Computed values

1. δ2-MoN, +6.75% shear deformation between [1-100] and [11-20]: PBE calculated band gap 0.00 eV [measured: unstrained MoN (P63mc): band gap = 0 eV (a metal, no gap)]
2. Cu2BrI (space group P3m1): PBEsol calculated band gap 0.57 eV
3. SnGeSe4 (space group P2/m), +2% uniaxial strain along [001]: PBE+D3(BJ) first-shell Ge bond distance (max.) 2.631 Å, average transverse strain -0.801 %
4. PbMg2N2 (space group P-3m1): r²SCAN (remark: without LO-TO splitting) highest optical phonon frequency at Γ 476 cm⁻¹
5. rock-salt LaS (space group Fm-3m): PBEsol density of states within about 0.2 eV of the Fermi energy 0.550 states/eV per atom, mean magnitude of the group velocity on the Fermi surface 7.186 10⁵ m/s
6. Fe2MnNi (space group P2/m): PBEsol (remark: doubtful) density of states within about 0.2 eV of the Fermi energy 1.313 states/eV per atom, mean magnitude of the group velocity on the Fermi surface 2.266 10⁵ m/s, degree of spin polarisation around EF 30.57 %, largest atomic spin magnetic moment 1.690 Bohr magnetons
7. MoReSe4 (space group P-6m2), at 2 GPa: PBE density of states within about 0.2 eV of the Fermi energy 0.501 states/eV per atom
8. ZnSnN2 (space group Pca21): r²SCAN+rVV10 (remark: doubtful: the gap is so narrow that the bands may be crossed or inverted) calculated band gap 0.04 eV
9. ZrMoN2 (space group P3m1), +1.12% shear deformation between [0001] and [1-100]: r²SCAN average nearest-neighbor distance 2.221 Å, min. Mo–1NN distance 2.193 Å, first-shell Mo bond distance (max.) 2.219 Å
10. CoPtAl2 (space group P4/mmm): LDA density of states within about 0.2 eV of the Fermi energy 0.482 states/eV per atom, mean magnitude of the group velocity on the Fermi surface 4.854 10⁵ m/s, degree of spin polarisation around EF -2.48 %, largest atomic spin magnetic moment 0.610 Bohr magnetons
11. Sr2ZrSnO6 (space group P4/m), +2% isotropic strain within the (001) plane: LAK electron band mass 0.45 m0
12. auricupride (AuCu3), under an applied pressure of 16 GPa: r²SCAN volume per atom 12.1 Å³/atom [measured: AuCu3 (Pm-3m) at ambient pressure: volume = 13.08 Å³/atom (diffraction)]
13. Au4C2N3F3 (space group P-62m): PBE+D3(BJ) density 7.994 g cm⁻³, average nearest-neighbor distance 1.665 Å, a 4.903 Å, mean distance between the gold site and the 3 closest atoms 2.359 Å
14. AuAl2Bi2 (space group C2/c), -0.5% uniaxial strain along [001]: PBEsol a 11.72 Å, cell parameter along the b axis 6.255 Å, unit cell dimension c 6.396 Å, density 9.507 g cm⁻³, average nearest-neighbor distance 2.693 Å, min. Al–1NN distance 2.559 Å
15. WMn (space group P4/mmm): PBE (remark: doubtful: it includes the strain energy of another functional's geometry) formation energy from the elements 0.12 eV per atom
16. In2B3As5 (space group Fmm2), under an applied pressure of 0.5 GPa: rev-vdW-DF2 volume per atom 20.9 Å³/atom